Computed values

Q: What does DFT (r2SCAN) give for Lu2Zn2AsSbO2 (space group P4mm)?
A: The volume per atom is 17.7 Å³ per atom.

Task: estimate the SCAN+rVV10 result for Bi<sub>4</sub>O<sub>4</sub>Te<sub>3</sub> (space group Amm2) (remark: doubtful: it includes the strain energy of another functional's geometry).
Answer: formation energy -0.68 eV per atom

Q: What does DFT-PBEsol give for scandium zirconium nitride (ScZr<sub>3</sub>N) (space group Pm-3m)?
A: The formation energy is -0.79 eV per atom.

Q: What does HISS give for the Sc-Ir-Ga compound ScIrGa<sub>2</sub> (space group Cmcm) (under 4.5 GPa pressure) (remark: without LO-TO splitting)?
A: The maximum zone-center phonon frequency (no LO-TO splitting) is 253 cm⁻¹.

Q: What does hybrid DFT (HSE06) give for the Ta-Mn compound Ta<sub>4</sub>Mn (space group I4/m) (remark: without LO-TO splitting)?
A: The maximum zone-center phonon frequency (no LO-TO splitting) is 259 cm⁻¹.

Task: estimate the hybrid DFT (HSE06) result for CdS<sub>2</sub>Te<sub>3</sub>Zn<sub>4</sub> (space group R3m) ((10-10)-plane biaxial strain: -0.8%).
Answer: unit-cell parameter a 4.228 Å, c 51.09 Å, D<sub>calc</sub> 5.209 g cm⁻³, average nearest-neighbor distance 2.483 Å, min. S–1NN distance 2.329 Å and maximum first-shell bond length around sulfur 2.564 Å

Q: What does DFT-PBEsol give for CInV<sub>2</sub> (space group P6<sub>3</sub>/mmc)?
A: The volume per atom is 13.0 Å³ per atom.

Task: estimate the BEEF-vdW result for Sc2NO (space group R-3m).
Answer: volume per atom 11.4 Å³ per atom

Task: estimate the DFT (r2SCAN) result for LaGaOSe2 (space group Pca21).
Answer: formation energy -2.06 eV per atom

Q: What does PET-MAD-S 1.6 (machine-learned potential) give for L12 Pd<sub>3</sub>Sn (remark: without LO-TO splitting)?
A: The maximum zone-center phonon frequency (no LO-TO splitting) is 189 cm⁻¹.

Task: estimate the DFT (LDA) result for GaInO<sub>8</sub>P<sub>2</sub> (space group C2).
Answer: average electron effective mass 0.56 m₀

Q: What does DFT-PBEsol give for silver aluminum chloride (AgAlCl<sub>4</sub>) (space group I-4)?
A: The volume per atom is 27.8 Å³ per atom.

Task: estimate the hybrid DFT (HSE06) result for the Hf-Ti-Zn-In compound HfTiZnIn (space group P4mm).
Answer: B<sub>0</sub> 107 GPa

Q: What does DFT (LDA) give for Cs<sub>4</sub>CuO<sub>2</sub>RbSe (space group P4/mmm) (remark: doubtful)?
A: The ⟨ε<sub>∞</sub>⟩ is 3.708 and the directionally averaged long-wavelength refractive index is 1.926.

Task: estimate the DFT-PBEsol result for Cl<sub>5</sub>F<sub>3</sub>Pd<sub>2</sub> (space group Cm) ((001)-plane biaxial strain: -3.6%).
Answer: lowest optical phonon frequency at Γ (imaginary shown as negative) 32.54 cm⁻¹

Q: What does PBEsol+DMFT give for MoS<sub>4</sub>Se<sub>2</sub>Ti<sub>2</sub> (space group P-6m2)?
A: The largest long-lived d-shell local moment in the paramagnetic state is 0.039 μB, the largest instantaneous d-electron local moment is 1.454 μB and the quasiparticle mass enhancement is 1.074.

Q: What does SG4 give for Ba<sub>8</sub>OP<sub>4</sub>S (space group C2/m) (remark: doubtful)?
A: The average electron effective mass is 0.48 m₀.

Q: What does hybrid DFT (HSE06) give for the Hf-Ag-Ni-Al compound HfAgNiAl (space group P6<sub>3</sub>mc) (lattice parameters set to HfPdNiAl values)?
A: The calculated electronic band gap is 0.00 eV.

Task: estimate the DFT (r2SCAN) result for the Mg-Au-Zn-Al compound MgAu<sub>2</sub>ZnAl (space group P3m1) (remark: without LO-TO splitting).
Answer: maximum zone-center phonon frequency (no LO-TO splitting) 306 cm⁻¹

Q: What does r2SCAN+rVV10 give for PSi (space group R-3m)?
A: The volume per atom is 20.4 Å³ per atom.
In the lab, PSi (Cmc21) shows a volume of 20.64 Å³/atom (293 K, diffraction).

Task: estimate the PBE0 result for Ag₂ScGaSe₄ (space group I4̄) (remark: without LO-TO splitting).
Answer: maximum zone-center phonon frequency (no LO-TO splitting) 277 cm⁻¹

Task: estimate the SevenNet-0 (machine-learned potential) result for Mg<sub>3</sub>S<sub>3</sub>TeZn (space group Pm).
Answer: G<sub>Hill</sub> 16.40 GPa, Young's modulus (Voigt–Reuss–Hill average) 44.07 GPa, Voigt-Reuss-Hill Poisson ratio ν<sub>VRH</sub> 0.343, v<sub>L</sub> (polycrystal) 4.748 km s⁻¹, transverse wave speed c<sub>T</sub> in a polycrystalline solid 2.320 km s⁻¹ and Debye temperature from elastic wave velocities 266.6 K

Q: What does DFT (r2SCAN) give for the Ni-Cu compound NiCu<sub>2</sub> (space group C2/m) (lattice parameters set to PtCu<sub>2</sub> values) (remark: without LO-TO splitting)?
A: The maximum zone-center phonon frequency (no LO-TO splitting) is 192 cm⁻¹.

Q: What does SevenNet-l3i5 (machine-learned potential) give for cesium osmium fluoride (CsOsF<sub>6</sub>) (space group R-3m)?
A: The formation energy is -2.22 eV per atom.